Calculated properties

Within r2SCAN meta-GGA, cubic KNbO₃ (+3% uniaxial strain along [001]) is found to have an average volume per atom of 13 Å³/atom. Experimentally, unstrained KNbO3 (P4mm) has a volume of 12.98 Å³/atom (diffraction).
Within HSE06 hybrid DFT, orthorhombic MnCu₅ in Cmmm, No. 65 is found to have an average volume per atom of 13 Å³/atom.
monoclinic Y₅Rh₂O₁₂ in C2/m, No. 12 (at 8 GPa) was studied in GGA-PBEsol, where its average volume per atom equals 12 Å³/atom.
Within DFT-LDA, cubic Mg₆Si₂NF in Fm3̄m, No. 225 (+1.6% biaxial strain in the (111) plane) is found to have an average volume per atom of 15 Å³/atom.
Within GGA-PBEsol, tetragonal Tl₂NaLaF₆ in I4/m, No. 87 is found to have an average volume per atom of 18 Å³/atom.
Within r²SCAN+D3(BJ), triclinic C₈H₁₄O₄ in P1, No. 1 (-0.5% biaxial strain in the (010) plane) is found to have an average volume per atom of 8 Å³/atom. When unstrained C8H14O4 (P1) is measured, the volume is 8.53 Å³/atom (296 K, diffraction).
tetragonal Tl₂NbBr₄I₂ in I4/mmm, No. 139 was studied in SOGGA, where its average volume per atom equals 31 Å³/atom.
Within PET-OMAD-S (machine-learned potential), monoclinic CsRb₂I₃Br₆ in C2/m, No. 12 is found to have an average volume per atom of 37 Å³/atom.
rhombohedral ordered Ba₀.₅Sr₀.₅Zn in R3m, No. 160 was studied in HSE06 hybrid DFT, where its average volume per atom equals 38 Å³/atom.
Within r2SCAN meta-GGA, trigonal NbSi₇C₈ in P3m1, No. 156 is found to have an average volume per atom of 11 Å³/atom.
Within PET-OMat-S (machine-learned potential), CaMn2Sb2 in P-3m1 (remark: not the ground state; doubtful: it relaxed to a cell whose proportions differ from the given one's by over 8%) is found to have an average volume per atom of 27 Å³/atom.
cubic PbO₂ in Fm3̄m, No. 225 (at 3 GPa) was studied in rSCAN, where its average volume per atom equals 12 Å³/atom. Experimentally, PbO2 (P42/mnm) at ambient pressure has a volume of 13.88 Å³/atom (diffraction).